PdNi5Ti6 (C2/m, No. 12) was studied in r²SCAN, where its volume equals 14 Å³ per atom.
Within r2SCAN+U, V2FeO6 (P1, No. 1) is found to have an energy of formation of -2.1 eV per atom. Experiment gives V2FeO6 (phase not stated) a formation enthalpy of -1899 kJ/mol (298 K).
TaPd12Au3 (P4/mmm) was studied in r²SCAN, where its mean Bader charge (Ta) equals 1.69 e, its mean Bader charge (Pd) equals -0.10 e and its mean Bader charge (Au) equals -0.18 e.
Within r2SCAN+U+rVV10, RbBa2Cr2Cl11 (I4/mmm) is found to have a mean Bader basin volume (Rb) of 30.2 Å³, a mean Bader basin volume (Ba) of 25.7 Å³, a mean Bader basin volume (Cr) of 8.9 Å³ and a mean Bader basin volume (Cl) of 28.6 Å³.
Within r2SCAN+rVV10, SbAs3Te6 (P2_1/m, No. 11) is found to have a shear modulus of 8.7 GPa, a Young's modulus of 23.3 GPa, a Poisson ratio of 0.34, a density of 5.90 g/cm³, a hydrostatic bulk modulus of 22.5 GPa and a universal anisotropy index of 13.
Within r²SCAN, PtRhNi2Ge2 (P4mm, No. 99) is found to have an interband ε2 (0.5 eV) of 20, an interband ε2 (0.75 eV) of 26, an interband ε2 (1 eV) of 22, an interband ε2 (1.25 eV) of 24, an interband ε2 (1.5 eV) of 31 and an interband ε2 (2 eV) of 22.
C2H4LiN5O6 (C2/c, No. 15) was studied in r2SCAN+SOC, where its valence spin splitting equals 0.00 meV, its valence spin splitting coefficient α equals 0.00 eV Å, its conduction spin splitting equals 0.00 meV and its conduction spin splitting coefficient α equals 0.00 eV Å.
CoY5Te4 (I4/m, No. 87) was studied in r2SCAN+rVV10, where its largest spin moment within a sphere equals 0.98 μB.
Sb17S27 (P1) was studied in r2SCAN+rVV10, where its net moment equals 0.0 μB per atom.
chalcopyrite CaGeN2 was studied in r²SCAN, where its bulk over shear modulus equals 2.30, its longitudinal sound speed equals 6.69 km/s, its transverse sound speed equals 3.51 km/s, its mean sound speed equals 3.92 km/s, its Debye temperature equals 495 K and its minimum lattice thermal conductivity equals 1.4 W/(m K).
Within r2SCAN+rVV10, K2S3 (Cmc2_1, No. 36) is found to have a volume of 26 Å³ per atom. Experimentally, K2S3 (Cmc21) has a volume of 27.08 Å³/atom (diffraction).
TbZnSn (P63/mmc) was studied in r²SCAN, where its elastic constant (C11) equals 154 GPa, its elastic constant (C12) equals 48.0 GPa, its elastic constant (C13) equals 44.9 GPa, its elastic constant (C33) equals 85.8 GPa and its elastic constant (C44) equals 61.0 GPa.
Within r²SCAN, Ag6Y2Ca (P6/mmm, No. 191) is found to have a bulk modulus of 65 GPa.
Within r²SCAN, Mn3As2 (Cmc2_1, No. 36) is found to have a states at the Fermi level per eV per atom of its element (Mn 3d) of 0.24, a states at the Fermi level per eV per atom of its element (As 4s) of 0.004 and a states at the Fermi level per eV per atom of its element (As 4p) of 0.073.
Within r2SCAN shifted to the HSE06 gap, PaNa3O4 (Cmmm, No. 65) is found to have a refractive index at long wavelengths of 1.76, an electronic permittivity of 3.09, a refractive index at 589 nm of 1.78, a birefringence at long wavelengths of 0.139, a birefringence at 589 nm of 0.146 and a Abbe number of 44.
Within r²SCAN, AuIr3La2Ge4 (P-4m2, No. 115) is found to have an electrons per atom (filled shells, Au 5d) of 9.5, a band centre from the Fermi level (filled shells, Au 5d) of -5.47 eV, an electrons per atom (filled shells, Ge 4s) of 1.4, a band centre from the Fermi level (filled shells, Ge 4s) of -9.21 eV, an electrons per atom (filled shells, Ge 4p) of 2.8 and a band centre from the Fermi level (filled shells, Ge 4p) of -3.73 eV.